Calculated properties

PBE+U predicts that Ga2Ni2O9Y2 in Pbam, no. 55 has a computed gap between filled and empty bands at the mesh's k-points, which can be wider than the band gap (0 if under 0.1 eV) of 0.16 eV.
Stillinger-Weber (force field) predicts that wurtzite CdS in P63mc, no. 186 (+1.2% biaxial strain in the (0001) plane) has a volume of 25 Å³ per atom. Experiment gives unstrained CdS (P63mc) a volume of 25.12 Å³/atom (diffraction).
GGA-PBE gives Cu3Pt in Pmmm, no. 47 a computed band gap of 0.0 eV. Experiment gives Cu3Pt (disordered fcc (A1), Fm-3m) a band gap of 0 eV (metallic, no gap).
GFN1-xTB (tight binding) gives MoS6Se2W3 in Cm, no. 8 a hole mass (harmonic mean over directions) of 1.294 m_e.
GGA-PBE predicts that In2BNAs2 in P3m1 has a density of states within about 0.2 eV of the Fermi level of 0.129 states/eV per atom.
GGA-PBEsol predicts that Ge2NiPd in Pmn21, no. 31 (+0.5% uniaxial strain along [100]) has a computed band gap of 0.0 eV.
SevenNet-l3i5 (machine-learned potential) gives N4Nb2TaZr in P3m1, no. 156 a shear modulus (Hill average) of 146.7 GPa, a Young's modulus (Hill average) of 380.9 GPa, an elastic constant C11 of 516.1 GPa, an elastic constant C12 of 223.0 GPa, an elastic constant C13 of 214.4 GPa and an elastic constant C33 of 499.4 GPa.
PBE+D3(BJ) predicts that HfPtSe4 in P2/m has a formation energy of -0.8 eV per atom.
GGA-PBE gives PbSnO3 in Amm2 (-3% uniaxial strain along [001], other dimensions held) (remark: doubtful) a computed band gap of 1.3 eV. Experimentally, unstrained PbSnO3 (Fd-3m) has a band gap of 2.8 eV (powder, UV-vis diffuse reflectance).
GGA-PBEsol predicts that CoCuSi2 in Pmc21 (+2% biaxial strain in the (001) plane) (remark: doubtful) has an energy relative to the unstrained cell of 6.996 meV/atom.
rSCAN gives N5Nb2Ti3 in R-3m, no. 166 a density of states within about 0.2 eV of the Fermi level of 0.411 states/eV per atom.
DFT-LDA predicts that N8Si5Zr in I-4, no. 82 has an electron effective mass of 0.99 electron masses.
r²SCAN predicts that CoGe5O14Sr3 in P321, no. 150 has a magnetic moment of 0.1 μB per atom.
r²SCAN predicts that ferroelectric LiNbO3 in R3c, no. 161 has a hole mass (harmonic mean over directions) of 1.936 m_e.
MACE-MPA-0 (machine-learned potential) predicts that Co6Ge4HfSi2 in P-6m2, no. 187 has a formation energy of -0.4 eV per atom.
SevenNet-0 (machine-learned potential) predicts that HfMoNi in Imma, no. 74 has a volume of 16 Å³ per atom.